Calculated properties

| crystal | space group | observed | method | result |
|---|---|---|---|---|
| ordered Cd0.625Zn0.375S0.875Se0.125 | R3m, no. 160 | - | Stillinger-Weber (force field) | isotropic shear modulus μ (Hill approximation) 39.04 GPa; VRH Young's modulus 99.20 GPa; elastic stiffness c11 129.3 GPa; elastic stiffness c12 44.13 GPa; elastic stiffness c13 42.35 GPa; elastic stiffness c33 131.9 GPa |
| ordered W0.5Mo0.5SSe | P3m1, no. 156 | W0.5Mo0.5SSe (alloy, P63/mmc): optical gap 1.74 eV (nanostructure, UV-Vis absorbance) | PBE0 | calculated minimum direct energy gap 2.583 eV |